[r2SCAN] IrRu₆ in P3̄m1: volume per atom = 13.6 Å³ per atom
[PBE] rutile-type zirconium(IV) oxide in P4₂/mnm: unit-cell parameter a = 4.903 Å, c-axis length = 3.266 Å, calculated density = 5.212 g/cm^3, average distance from each atom to its closest neighbor = 2.117 Å; vs measured: ZrO2 (phase not stated): density = 5850 kg/m³, or 5.85 g/cm³
[PBEsol] TiHfSn₂O₆ in Amm2, -2.4% uniaxial deformation along [001]: unit-cell parameter a = 7.864 Å, b lattice parameter = 5.766 Å, c-axis length = 5.785 Å, calculated density = 7.088 g/cm^3, average distance from each atom to its closest neighbor = 1.969 Å, shortest bond length from O to its first coordination sphere = 1.832 Å
[PBEsol] In4PAs2Sb in Pm, +1.5% biaxial strain in the (001) plane: volume per atom = 29.6 Å³ per atom
[PET-OMat-S (machine-learned potential)] CoPtGeSi in Pmn2₁ (remark: without LO-TO splitting): top zone-centre optical mode = 370 cm⁻¹
[SevenNet-0 (machine-learned potential)] AlIn₂Cu₃O₆ in C2/m: Hill shear modulus = 36.55 GPa, Hill Young's modulus EH = 100.6 GPa, Poisson's ratio (Voigt–Reuss–Hill average) = 0.376, aggregate compressional wave velocity VP = 5.630 km s⁻¹, S-wave velocity of the polycrystalline material = 2.507 km s⁻¹, Debye temperature derived from elastic moduli = 358.9 K
[SevenNet-0 (machine-learned potential)] Sn₂Co₃Ag₃ in P4mm: Hill shear modulus = 10.18 GPa, Hill Young's modulus EH = 29.45 GPa, Poisson's ratio (Voigt–Reuss–Hill average) = 0.447, aggregate compressional wave velocity VP = 3.357 km s⁻¹, S-wave velocity of the polycrystalline material = 1.042 km s⁻¹, Debye temperature derived from elastic moduli = 139.3 K
[PBE+D3] Hg₃STe₂ in P3m1, -0.75% uniaxial deformation along [0001]: ΔE vs. the undeformed cell = 0.284 meV/atom, tension-positive uniaxial stress = -0.366 GPa
[PBEsol] CoNaF₄ in Cmmm, (001) in-plane biaxial strain of -1%: volume per atom = 12.6 Å³ per atom
[PBEsol] Y4Ti3SnO14 in R-3m (remark: doubtful): hole eff. mass (directional harmonic avg.) = 1.106 m0
[HSE03] TiZrSr₂O₆ in I4/m, +0.5% uniaxial deformation along [001]: calculated band gap = 3.92 eV
[Stillinger-Weber (force field)] Zn₂HgS₂Se in Imm2: volume per atom = 22.4 Å³ per atom
[PBE] ordered Sn₁.₅Ge₁.₅N₄ in Pm: calculated band gap = 0.54 eV
[PBE] PbTiSr₂O₆ in Amm2: enthalpy of formation = -2.37 eV per atom
[SevenNet-0 (machine-learned potential)] HfSc₂PbO₆ in P4/mmm: enthalpy of formation = -2.54 eV per atom
[PBE] ZrW in Cmmm: D(E) averaged from about 0.2 eV below to about 0.2 eV above EF = 1.188 states/eV per atom, average band velocity magnitude at EF = 5.245 10⁵ m/s
[PBE+D3(BJ)] SbSI in P21/m: minimum nearest-neighbour distance for Sb = 2.524 Å
[PBEsol] AlFeBi₂O₆ in C2/m, under 2 GPa pressure (remark: doubtful): net magnetic moment μ = 0.25 μ_B/atom
[PBE+U] NiMnF₄ in Cmmm: net magnetic moment μ = 0.50 μ_B/atom
[PBEsol] hcp scandium, (101̄0) in-plane biaxial strain of +0.75%: volume per atom = 23.9 Å³ per atom; vs measured: unstrained Sc (P63/mmc): volume = 24.81 Å³/atom (diffraction)
[PW91] TaSiGeC in R3m: enthalpy of formation = 0.29 eV per atom
[PBE] SnHfS₄ in P4̄m2: volume per atom = 21.9 Å³ per atom
[PBEsol] PbGe₇ in P3m1: volume per atom = 24.9 Å³ per atom
[r2SCAN+rVV10] 2H-tungsten(IV) selenide, (0001) in-plane biaxial strain of +2%: minimum optical phonon frequency ω_min at the Γ point (imaginary modes negative) = 20.71 cm⁻¹
[r2SCAN] delafossite TaAgN₂, (0001) in-plane biaxial strain of +2%: CBM effective mass = 0.40 m0
[PBEsol] zirconium thallium carbide MAX phase, (112̄0)-plane biaxial strain: +3%, cell clamped out of plane (remark: doubtful): ΔE vs. the undeformed cell = 27.52 meV/atom
[HSE06@PBE] HfSi₂N₄ in P2₁/m: calculated band gap = 3.58 eV
[r2SCAN] ZrSiGe2 in P-4m2: volume per atom = 25.1 Å³ per atom
[HSE06] ordered Hf₀.₅Ti₀.₅O₂ in C2/m: calculated lowest direct bandgap = 4.556 eV
[PBE0@PBE] LuLaSi₂O₇ in C2, sheared by +2.25% between the [100] and [010] axes: calculated band gap = 7.46 eV
[r2SCAN] oP10-chromium tetraboride: volume per atom = 7.3 Å³ per atom; vs measured: CrB4 (Immm): volume = 7.45 Å³/atom (diffraction)
[SevenNet-l3i5 (machine-learned potential)] PdCoGe₂Si₂ in R3̄m: minimum optical phonon frequency ω_min at the Γ point (imaginary modes negative) = 60.76 cm⁻¹